DFT results

Mn<sub>4</sub>Ni<sub>3</sub>As<sub>4</sub> [P-43m] / r2SCAN / maximum local magnetic moment: 3.91 μB / μ<sub>0M</sub>: 1.11 T / magnitude of the spin polarisation P at the Fermi energy: 68 % / energy of the lowest non-ferromagnetic order relative to the ferromagnetic state: 55 meV per magnetic atom
PbFe<sub>2</sub>O<sub>4</sub> [Ama2] / r2SCAN+U / maximum local magnetic moment: 3.67 μB / μ<sub>0M</sub>: 0.00 T / energy of the lowest non-ferromagnetic order relative to the ferromagnetic state: -297 meV per magnetic atom
Zr<sub>7</sub>Cu<sub>10</sub> [Cmce] / r2SCAN / maximum local magnetic moment: 0.12 μB / μ<sub>0M</sub>: 0.05 T / magnitude of the spin polarisation P at the Fermi energy: 1 %
Ag<sub>2</sub>CrIO<sub>6</sub> [R3] / r2SCAN / maximum local magnetic moment: 2.35 μB / μ<sub>0M</sub>: 0.00 T / energy of the lowest non-ferromagnetic order relative to the ferromagnetic state: -15 meV per magnetic atom
CuCl<sub>2</sub> [Pbca] / r2SCAN (remark: the magnetic order is undecided) / maximum local magnetic moment: 0.58 μB / μ<sub>0M</sub>: 0.00 T / energy of the lowest non-ferromagnetic order relative to the ferromagnetic state: -1 meV per magnetic atom; vs experimental value: CuCl2 (monoclinic layered, C2/m): ordered moment 0.5 μB (for Cu, 2 K, neutron powder diffraction)
WSi<sub>2</sub>O<sub>6</sub> [C2/c] / r2SCAN+U (remark: the magnetic order is undecided) / maximum local magnetic moment: 0.91 μB / μ<sub>0M</sub>: 0.21 T / energy of the lowest non-ferromagnetic order relative to the ferromagnetic state: 0.0 meV per magnetic atom
V2Si3O9 [P321] / r2SCAN+U / maximum local magnetic moment: 1.47 μB / μ<sub>0M</sub>: 0.00 T / energy of the lowest non-ferromagnetic order relative to the ferromagnetic state: -110 meV per magnetic atom
VO<sub>2</sub> [P4/nmm] / r2SCAN+D4 / maximum local magnetic moment: 0.65 μB / μ<sub>0M</sub>: 0.00 T / energy of the lowest non-ferromagnetic order relative to the ferromagnetic state: -50 meV per magnetic atom
V<sub>4</sub>O<sub>9</sub> [C2/c] / r2SCAN+U (remark: the magnetic order is undecided) / maximum local magnetic moment: 0.81 μB / μ<sub>0M</sub>: 0.18 T / energy of the lowest non-ferromagnetic order relative to the ferromagnetic state: 0.0 meV per magnetic atom
KFePtO<sub>4</sub> [P2<sub>1</sub>/m] / r2SCAN+U / maximum local magnetic moment: 4.00 μB / μ<sub>0M</sub>: 0.00 T / energy of the lowest non-ferromagnetic order relative to the ferromagnetic state: -2 meV per magnetic atom
FeNiAl<sub>2</sub> [Pmmm] / r2SCAN / maximum local magnetic moment: 2.31 μB / μ<sub>0M</sub>: 0.00 T / magnitude of the spin polarisation P at the Fermi energy: 0.00 % / energy of the lowest non-ferromagnetic order relative to the ferromagnetic state: -24.2 meV per magnetic atom
FeNi<sub>2</sub>B<sub>3</sub> [Cmcm] / r2SCAN / maximum local magnetic moment: 1.61 μB / μ<sub>0M</sub>: 0.00 T / magnitude of the spin polarisation P at the Fermi energy: 0.00 % / energy of the lowest non-ferromagnetic order relative to the ferromagnetic state: -39 meV per magnetic atom
Ba<sub>2</sub>InUS<sub>6</sub> [Pmn2<sub>1</sub>] / r2SCAN / maximum local magnetic moment: 1.19 μB / μ<sub>0M</sub>: 0.00 T / energy of the lowest non-ferromagnetic order relative to the ferromagnetic state: -4 meV per magnetic atom
Li<sub>2</sub>BaBiF<sub>6</sub> [Fm-3m] / r2SCAN / maximum local magnetic moment: 0.40 μB / μ<sub>0M</sub>: 0.09 T / magnitude of the spin polarisation P at the Fermi energy: 81 % / energy of the lowest non-ferromagnetic order relative to the ferromagnetic state: 41 meV per magnetic atom
monoclinic WO2 [P21/c] / r2SCAN+U (remark: the magnetic order is undecided) / maximum local magnetic moment: 0.70 μB / μ<sub>0M</sub>: 0.00 T
Cu<sub>2</sub>ZnNiO<sub>4</sub> [P2/c] / r2SCAN+U / maximum local magnetic moment: 1.64 μB / μ<sub>0M</sub>: 0.00 T / energy of the lowest non-ferromagnetic order relative to the ferromagnetic state: -74 meV per magnetic atom
Sr<sub>6</sub>PbFe<sub>4</sub>O<sub>10</sub>Br<sub>4</sub>Cl<sub>2</sub> [Pmm2] / r2SCAN+U / maximum local magnetic moment: 3.77 μB / μ<sub>0M</sub>: 0.00 T / energy of the lowest non-ferromagnetic order relative to the ferromagnetic state: -292 meV per magnetic atom
FeCoNi2 [P4/mmm] / r2SCAN / maximum local magnetic moment: 3.05 μB / μ<sub>0M</sub>: 1.60 T / magnitude of the spin polarisation P at the Fermi energy: 54 % / energy of the lowest non-ferromagnetic order relative to the ferromagnetic state: 128 meV per magnetic atom
beta-CrPO<sub>4</sub> [Cmcm] / r2SCAN+U / maximum local magnetic moment: 2.41 μB / μ<sub>0M</sub>: 0.00 T / energy of the lowest non-ferromagnetic order relative to the ferromagnetic state: -7 meV per magnetic atom; vs experimental value: ordered moment 2.55 μB (for Cr, 5 K, powder neutron diffraction)
Cr<sub>12</sub>O<sub>17</sub>S [P2/c] / r2SCAN+U / maximum local magnetic moment: 2.43 μB / μ<sub>0M</sub>: 0.00 T / energy of the lowest non-ferromagnetic order relative to the ferromagnetic state: -42 meV per magnetic atom
Bi4Ni2O9 [Pna21] / r2SCAN+U / maximum local magnetic moment: 1.67 μB / μ<sub>0M</sub>: 0.00 T / energy of the lowest non-ferromagnetic order relative to the ferromagnetic state: -41.7 meV per magnetic atom
MnCu<sub>7</sub> [C2/m] / r2SCAN (remark: the magnetic order is undecided) / maximum local magnetic moment: 3.83 μB / μ<sub>0M</sub>: 0.50 T / magnitude of the spin polarisation P at the Fermi energy: 9 % / energy of the lowest non-ferromagnetic order relative to the ferromagnetic state: 4 meV per magnetic atom
MgSnVO<sub>3</sub>F<sub>3</sub> [Pmn2<sub>1</sub>] / r2SCAN (remark: the magnetic order is undecided) / maximum local magnetic moment: 1.49 μB / μ<sub>0M</sub>: 0.23 T / energy of the lowest non-ferromagnetic order relative to the ferromagnetic state: 0.0 meV per magnetic atom
TaNiGa [Cmcm] / r2SCAN / maximum local magnetic moment: 0.45 μB / μ<sub>0M</sub>: 0.24 T / magnitude of the spin polarisation P at the Fermi energy: 30 % / energy of the lowest non-ferromagnetic order relative to the ferromagnetic state: 5 meV per magnetic atom